Task: estimate the DFT (PBEsol) result for Hf2TaC2N (space group P3m1, No. 156) (remark: without LO-TO splitting).
Answer: top zone-centre optical mode 635 cm⁻¹

Q: What does DFT (r2SCAN) give for NiRhAl2 (space group P4/mmm, No. 123) (remark: without LO-TO splitting)?
A: The top zone-centre optical mode is 362 cm⁻¹.

Q: What does DFT (PBEsol) give for anatase TiO2 (biaxially strained by +3% in the (110) plane)?
A: The lowest ω_opt(Γ) (< 0 if imaginary) is 122.6 cm⁻¹, the mean κ_lat (T = 300 K) is 7.352 W/m-K, the lattice contribution to the thermal conductivity normal to the c axis at room temperature is 8.818 W/m-K, the κ_L along the c axis at room temperature is 4.419 W/m-K and the direction-averaged lattice contribution to the thermal conductivity at room temperature with every element isotopically pure is 7.368 W/m-K.
As measured, TiO2 (I41/amd) has a thermal conductivity of 13.9 W/(m K) (film, 345 nm, in the basal plane, 295 K, beam-offset time-domain thermoreflectance) and a thermal conductivity of 4.3 W/(m K) (film, 345 nm, along c, 295 K, time-domain thermoreflectance). As measured, TiO2 (anatase, I41/amd) has a thermal conductivity of 5.7 W/(m K) (300 nm polycrystalline sputtered film, through-thickness, electrical conductivity below 3 S/m, pulsed light heating thermoreflectance).

Task: estimate the HSE06@PBE result for MgGeN2 (space group R-3m) (+1.5% biaxial strain in the (0001) plane).
Answer: calculated direct gap E_g,dir 3.872 eV
Experiment gives MgGeN2 (Pna21) a band gap of 4.28 eV (film, optical transmittance).